Task: estimate the HSE06 result for the (001) surface of In$_6$Zr$_5$Y (space group Immm) (20.0 Å slab).
Answer: work function φ 3.9 eV

Q: What does PBEsol give for the neutral point defect V$_{Sr}$ (16-fold site) in GaPd$_2$Sr (space group R$\bar{3}$m) (48-atom supercell)?
A: The density of states within about 0.4 eV of the Fermi energy is 0.397 states/eV per atom.

Task: estimate the PBEsol result for Cu7Ag (space group P-6m2).
Answer: ΔE$_f$ 0.1 eV atom⁻¹

Q: What does PBEsol give for the point defect Sb$_{Cu}$ in auricupride (Cu$_3$Au) (1 out of 24)?
A: The density of states within about 0.4 eV of the Fermi energy is 0.291 states/eV per atom.

Q: What does r²SCAN give for the (100) surface of Pb3Sn2Se2Te3 (space group C2/m) (6.4 Å film)?
A: The ionization energy is 4.5 eV.

Q: What does HSE06 give for LiPtLa$_2$In$_2$Mg$_2$ (space group P1) (remark: doubtful: it includes the strain energy of another functional's geometry)?
A: The E$_{mix}$ (ref. Mg$_4$La$_2$PtLi and In$_4$La$_2$PtLi, both Amm2) is -47.60 meV/atom.

Q: What does r²SCAN+SOC give for the point defect Ba$_{Sr}$ in Ga$_2$Ca$_2$Sr (space group I4/mmm) (1 out of 5)?
A: The density of states within about 0.4 eV of the Fermi energy is 0.778 states/eV per atom.

Q: What does PBE0+SOC give for the neutral point defect V$_{S}$ (3-fold site) in Bi$_2$OS$_2$ (space group Cmc2$_1$) (30-atom supercell)?
A: The calculated widest DOS gap near the Fermi level E$_F$ is 1.506 eV and the calculated HOMO-LUMO gap is 1.506 eV.
When Bi2OS2 (P4/nmm) is measured, the optical gap is 0.99 eV (from a Tauc plot that assumes a direct transition, at an unstated temperature, by diffuse reflectance, on a powder).

Task: estimate the r²SCAN result for a (001) surface slab of Ni$_2$Co$_5$ (~11 Å slab cut parallel to {210} of the cubic parent structure, with Ru occupying the outermost Co sites).
Answer: work function φ 4.2 eV

Q: What does BEEF-vdW give for the point defect Ni$_{Co}$ (site 4 of 5) in Co$_9$Ir (space group P$\bar{6}$m2) (dopant: Ni, 2.78%)?
A: The density of states within about 0.4 eV of the Fermi energy is 1.009 states/eV per atom, the degree of spin polarisation around E$_F$ is -44.10 %, the total spin magnetic moment of the cell is 58.12 μ_B and the highest spin magnetic moment among all atomic sites is 1.668 μ_B.

Task: estimate the optPBE-vdW result for the (010) surface of NbCuSn (space group Pnma) (7.8 Å film).
Answer: work function φ 4.4 eV

Task: estimate the r²SCAN result for the neutral point defect Mg$_{Rh}$ (8-fold site) in BiRh$_6$Mg$_5$ (space group C2/m) (pure-element reservoirs, 36-atom supercell).
Answer: E$_f$ 0.5 eV

Task: estimate the r²SCAN result for the (10$\bar{1}$0) surface of ZnCuHf (space group P$\bar{6}$2m) (5.8 Å slab).
Answer: work function φ 3.8 eV

Q: What does HSE06 give for Zr$_3$Ge$_2$ (space group P4/mbm)?
A: The C$_{33}$ is 203.7 GPa, the C$_{44}$ is 106.0 GPa and the ν$_H$ is 0.222.

Task: estimate the HISS result for a (110) surface slab of Pd$_2$NbZr$_3$ (~10 Å slab cut parallel to {110} of the cubic parent structure, with Pt occupying the outermost Pd sites).
Answer: calculated band gap 0.0 eV

Task: estimate the r²SCAN result for AgScSrTe$_3$ (space group P2$_1$/m).
Answer: ΔE$_f$ -1.3 eV atom⁻¹